With DFT (PBEsol), we obtain for the (100) ordered Si₀.₅Sn₀.₅ surface in #44 (H-passivated thin film, t = 4.2 Å) a calculated bandgap of 1.79 eV.
With DFT (PBE), we obtain for Nb₃Co₈Al in #12 a calculated bandgap of 0.00 eV.
Calculations on the (100) surface of Ge5Si in Imm2 (6.0 Å film, hydrogen-capped) with HSE06 hybrid DFT yield a calculated bandgap of 2.19 eV.
With DFT (PBEsol), we obtain for Al₂In₂P₃As in #38 a calculated bandgap of 1.28 eV.
Calculations on a two-dimensional structure of WMoS₂Se₂ in #8 (number of layers: 1) with r2SCAN+rVV10 yield a calculated bandgap of 1.64 eV. Experiment gives WMoS2Se2 (alloy, P63/mmc) an optical gap of 1.74 eV (nanostructure, UV-Vis absorbance).
Calculations on tausonite (SrTiO₃) with B3LYP yield a calculated bandgap of 3.64 eV. In the lab, it shows a band gap of 3.2 eV (cubic perovskite).
Calculations on the (0001) surface of alpha-quartz SiO2 in P3221 (5.5 Å film) with HSEsol yield a calculated bandgap of 5.11 eV. Experiment gives bulk SiO2 (quartz, P3121) a band gap of 9.0 eV (approximate).
With optB88-vdW, we obtain for a two-dimensional structure of 1T-HfS₂ in #164 (number of layers: 1) a calculated bandgap of 1.40 eV. In experiments on HfS2 (P-3m1), the band gap is 1.96 eV (n-type).